Formula  Space group  System  experimental value  Functional  Remark  Result
TiNbSi  P31m, No. 157  Mg-on-Ti substitution, 1/9 substitution  -  r²SCAN+SOC  -  density of states within about 0.4 eV of the Fermi level 0.531 states/eV per atom
Ti3Ni4Ge2Si2  C2/m, No. 12  neutral Si monovacancy, calculated in a cell of 33 atoms  -  DFT-r2SCAN  -  mean outward shift of the defect site's first shell of neighbours -0.013 Å; largest shift of a host atom 1.649 Å
MgCu2Zn4  R-3m  (0001) surface, 12.4 Å film  -  DFT-PBEsol  -  surface energy 1.21 J/m2
LuAuSi  P-6m2  -  volume = 18.79 Å³/atom (diffraction)  PET-MAD-S 1.6 (machine-learned potential)  doubtful: it relaxed to a cell whose proportions differ from the given one's by over 8%  volume 19.3 Å³/atom
In2NP  P3m1, No. 156  C-on-N substitution (site 1 of 3), 1/9 substitution  -  TM  doubtful: it includes the strain energy of another functional's geometry  substitution energy 2.05 eV
Li3BiO4  P2/c, No. 13  neutral Li monovacancy (site 2 of 3), calculated in a cell of 32 atoms  -  DFT-r2SCAN  -  mean outward shift of the defect site's first shell of neighbours 0.114 Å; largest shift of a host atom 0.261 Å
RuRh2(001) slab  I4/mmm, No. 139  film 22.7 angstroms in thickness  -  DFT (LDA)  -  density of states within about 0.2 eV of the Fermi level 1.073 states/eV per atom
CaRuCoSi2  I-4m2  -  -  DFT-r2SCAN  -  formation energy -0.66 eV/atom
Y2Ge3N4O3  -  (100)-oriented film, approximately 8 Å thick, indexed in the ordered unit cell, with As on the outermost N sites  -  DFT-HSE06  -  calculated smallest direct gap 1.119 eV
Mg3Y3PdCuGa  P3  neutral N interstitial, 27-atom cell, from the pure elements  -  DFT-HSE06  doubtful: it includes the strain energy of another functional's geometry  formation energy -1.77 eV
MgZn6Se5Te2  R3m, No. 160  -  -  r²SCAN0  -  calculated widest gap near the Fermi level 2.182 eV; calculated gap between filled and empty levels 2.182 eV
Zr3ZnIn2  P4/mmm  -  -  DFT-PBEsol  without LO-TO splitting  highest zone-center phonon 196 cm-1
AlB2-type YSi2  -  As-on-Si substitution, 4.17% As-doped  -  DFT-HSE06  -  density of states within about 0.4 eV of the Fermi level 0.426 states/eV per atom
VSn3S4Se4  P2/m, No. 10  -  -  PBEsol+DMFT  -  largest lasting moment of a d shell in the paramagnet 0.887 μB; largest instantaneous moment of a d shell 1.930 μB
LaPd6Sb  P4/mmm, No. 123  -  -  DFT-PBEsol  -  density of states within about 0.4 eV of the Fermi level 0.360 states/eV per atom
TiSbSe4  C2/m, No. 12  atomically thin sheet, 2-layer slab  -  rVV10  doubtful  cleavage energy 0.42 J/m2
tetragonal double perovskite Sr2ZnWO6(100) slab  -  film 8.3 angstroms in thickness  -  r²SCAN+D3(BJ)-ATM  -  surface energy 1.42 J/m2
α-Cu3V2O8  P-1, No. 2  Mn-on-Cu substitution (4-fold site), 1/6 substitution  -  DFT-r2SCAN  -  lattice constant a 5.162 Å; lattice constant b 5.331 Å; lattice constant c 6.520 Å; mean distance from the doped site to its 4 nearest neighbours 1.890 Å; change in volume per atom 0.165 %
FePtPd2Ni4  Pmmm  neutral Fe-on-Ni antisite (next to 4 Ni, 4 Pd and 4 Pt), 32-atom cell, from the pure elements  -  PET-OMat-S (machine-learned potential)  -  formation energy -0.31 eV
Nb2Ru(11-20) slab  P-3m1, No. 164  film 9.0 angstroms in thickness  -  DFT-r2SCAN  -  work function 4.44 eV
Ti2VCN2  I4/mmm, No. 139  neutral vanadium monovacancy, 30-atom supercell, elemental reference states  -  PET-MAD-S 1.6 (machine-learned potential)  -  formation energy 3.41 eV
Sn2PtS6  C2/m, No. 12  -  -  ωB97X  -  calculated band gap 6.82 eV
Ag3Cu4  Cm  -  -  DFT-r2SCAN  -  lattice constant a 10.78 Å; lattice constant b 2.778 Å; lattice constant c 6.792 Å; density 9.787 g/cm³; mean distance to the nearest neighbour 2.553 Å; β of the conventional cell 105.4 °
RuRh2NiAl4  P4mm, No. 99  -  -  DFT-HSE06  -  density of states within about 0.2 eV of the Fermi level 0.166 states/eV per atom